Computed values

Ba3ZrSn2O9 (No. 123), at 3 gigapascals by HSE -> calculated minimum direct energy gap 3.624 eV
Ba3In2O6 (No. 139), -0.8% (001) biaxial strain by SCAN0 -> calculated minimum direct energy gap 3.828 eV, median optical transition energy E_med 10.50 eV
C24H20Si (No. 114) by r2SCAN50 -> calculated minimum direct energy gap 7.659 eV
RbTaP2O8 (C2/m), +1.5% uniaxial strain along [001] by SCAN -> calculated minimum direct energy gap 4.019 eV
CaSiF6 (No. 148) by r²SCAN -> calculated minimum direct energy gap 8.829 eV
SrHfO3 (Cmcm) by HSEsol -> calculated minimum direct energy gap 4.884 eV; vs lab value: SrHfO3 (Pnma): band gap = 6.1 eV (film, spectroscopic ellipsometry)
Au2AlGaO4 (R-3m) by HSE12s -> calculated minimum direct energy gap 2.732 eV, hole conductivity effective mass (directional harmonic mean) 0.369 m_e, Voigt–Reuss–Hill shear modulus 73.35 GPa, Young's modulus (Voigt–Reuss–Hill average) 195.4 GPa, c11 304.5 GPa, c12 108.4 GPa
Hf2PtNiSi2 (No. 160), lattice fixed to that of Ti2PtNiSi2 by GGA-PBEsol -> calculated minimum direct energy gap 1.272 eV
ordered Ga0.2Al0.8P (No. 119), lattice fixed to that of GaAl4As5 by GGA-PBEsol -> calculated minimum direct energy gap 1.643 eV
Na6Si2O7 (No. 13), +2% (001) biaxial strain by r2SCAN+D3(BJ) -> calculated minimum direct energy gap 4.059 eV
C8H7BrO2 (No. 2) by r2SCAN+D3(BJ)-ATM -> calculated minimum direct energy gap 2.631 eV
MoF6 (Pnma), +1.5% uniaxial strain along [001] by M05-2X -> calculated minimum direct energy gap 9.641 eV
α-SnO (No. 129) by rSCAN (remark: doubtful: the gap is so narrow that the bands may be crossed or inverted) -> calculated minimum direct energy gap 2.232 eV; vs lab value: smallest direct gap = 2.27 eV
ordered Ga0.2Al0.8N (No. 82), +1% axial strain in the [110] direction by evGW0@r2SCAN -> calculated minimum direct energy gap 5.237 eV
Pb2H4O2SSe (No. 7) by HSE -> calculated minimum direct energy gap 2.296 eV
C22H4F8O2 (No. 2), at 2 gigapascals by HISS -> calculated minimum direct energy gap 2.890 eV
W2Mo2SeTe7 (P3m1) by r2SCANh -> calculated minimum direct energy gap 0.992 eV
CF4 phase II by HSE06+D3 -> calculated minimum direct energy gap 11.89 eV
SrLi2S2 (No. 141) by LDA -> calculated minimum direct energy gap 2.856 eV
zinc blende InN by HSE -> calculated minimum direct energy gap 0.479 eV; vs lab value: band gap = 0.61 eV (zincblende, direct)
InAl6P7 (No. 160), -1% axial strain in the [11-20] direction by HSE -> calculated minimum direct energy gap 2.862 eV, strain energy per atom 0.879 meV atom⁻¹, uniaxial normal stress (compression negative) -1.317 GPa
La3NbO7 (Pnma), -1.2% biaxial strain in the (100) plane by r2SCAN+SOC -> calculated minimum direct energy gap 3.412 eV
Mg2Ta2O7 (No. 12) by HSE -> calculated minimum direct energy gap 5.597 eV, median optical transition energy E_med 10.44 eV
InAl5As5Sb (Cm), -0.8% uniaxial strain along [010] by B1WC -> calculated minimum direct energy gap 1.705 eV
CaBi2S4 (No. 97) by HSE -> calculated minimum direct energy gap 1.434 eV
W3Se2Te4 (No. 187), +2% biaxial (0001) strain at constant perpendicular cell length by N12-SX -> calculated minimum direct energy gap 0.444 eV
PbFBr, sheet by HSE03 -> calculated minimum direct energy gap 4.309 eV, hole conductivity effective mass (directional harmonic mean) 0.898 m_e
K2CuAuCl6 (I4/mmm), +0.5% biaxial strain in the (001) plane by TASK (remark: doubtful: the result may owe much to the strain of another method's geometry) -> calculated minimum direct energy gap 0.574 eV
MoS2 (No. 187) by DD-RSH-CAM -> calculated minimum direct energy gap 2.365 eV
Sc3O4At (No. 123) by HSE -> calculated minimum direct energy gap 2.917 eV, median optical transition energy E_med 7.785 eV
LiAg2TaSe4 (No. 82) by GLLB-SC -> calculated minimum direct energy gap 2.428 eV
C5H6N2O5 (No. 2), +2.4% biaxial (001) strain at constant perpendicular cell length by HSE06+D3(BJ) -> calculated minimum direct energy gap 3.771 eV, hole conductivity effective mass (directional harmonic mean) 2.184 m_e